{"compound": "ZnGeO3 ilmenite", "method": "AK13", "remark": "doubtful", "directionally averaged hole effective mass (harmonic mean) [mₑ]": 2.327}
{"compound": "Nb3WTi2C6", "space_group": "No. 164", "method": "r2SCAN", "mass density [g/cm^3]": 8.125, "average nearest-neighbour interatomic distance [Å]": 2.193, "a [Å]": 3.122, "lattice parameter c [Å]": 15.27, "average distance from the Nb site to its 6 nearest neighbors [Å]": 2.226}
{"compound": "V6AgSe8", "space_group": "R-3", "method": "HSE06", "V/N [Å³/atom]": 19.0}
{"compound": "Pt3TiTeSe7", "space_group": "P3m1", "system": "at 1 GPa", "method": "HSEsol", "computed band gap [eV]": 0.00}
{"compound": "Sn4Si7C", "space_group": "No. 6", "method": "r2SCAN", "heat of formation [eV atom⁻¹]": 0.34}
{"compound": "V4CrCN4", "space_group": "I4mm", "system": "on the lattice of Ti4CrCN4", "method": "r2SCAN", "remark": "doubtful", "mean density of states in a window of roughly ±0.2 eV centred on EF [states/eV per atom]": 0.888, "spin polarisation near the Fermi level [%]": 30.27, "highest spin magnetic moment among all atomic sites [Bohr magnetons]": 1.176}
{"compound": "Cs2CuH4", "space_group": "No. 139", "method": "PBEsol", "mass density [g/cm^3]": 3.487, "average nearest-neighbour interatomic distance [Å]": 2.012, "a [Å]": 6.266, "lattice parameter c [Å]": 8.088, "average distance from the Cu site to its 4 nearest neighbors [Å]": 1.592}
{"compound": "YB2C", "space_group": "No. 51", "method": "r2SCAN", "V/N [Å³/atom]": 11.2}
{"compound": "Bi2SO5", "space_group": "No. 1", "system": "P = 5 GPa", "method": "HSE06", "conduction-band effective mass [mₑ]": 0.61}
{"compound": "Rb2HfCl4Br2", "space_group": "No. 12", "method": "r2SCAN", "remark": "doubtful", "directionally averaged hole effective mass (harmonic mean) [mₑ]": 1.438}
{"compound": "CdBe4S3Te2", "space_group": "No. 44", "method": "PBEsol", "θD from the mean sound velocity [K]": 370.4}
{"compound": "C6H8I4Hg2N2", "space_group": "No. 2", "method": "PET-MAD-S 1.6+D3(BJ) (machine-learned potential)", "G_Hill [GPa]": 4.25, "Hill Young's modulus EH [GPa]": 11.13, "polycrystalline Poisson's ratio ν (Hill average)": 0.309}
{"compound": "KRbSn2O3", "space_group": "No. 166", "method": "MACE-MPA-0 (machine-learned potential)", "elastic stiffness coefficient c44 [GPa]": 6.38, "polycrystalline Poisson's ratio ν (Hill average)": 0.229, "longitudinal sound velocity vl (polycrystalline) [km/s]": 3.223, "shear sound speed (polycrystalline) [km/s]": 1.912, "θD from the mean sound velocity [K]": 219.1}
{"compound": "VNi5Cu2", "space_group": "I4/mmm", "system": "+1.2% biaxial strain in the (001) plane", "method": "PBEsol", "V/N [Å³/atom]": 10.9}
{"compound": "Ta3W2", "space_group": "No. 12", "method": "r2SCAN", "bulk modulus B [GPa]": 244, "experimental value": "Ta0.6W0.4 (alloy, Im-3m): bulk modulus 237.9 GPa (298 K, ultrasonic pulse superposition)"}
{"compound": "Ga3Al4P6As", "space_group": "No. 160", "system": "+1.2% equibiaxial strain in (0001)", "method": "HSE06", "strain perpendicular to the (0001) plane [%]": -0.385}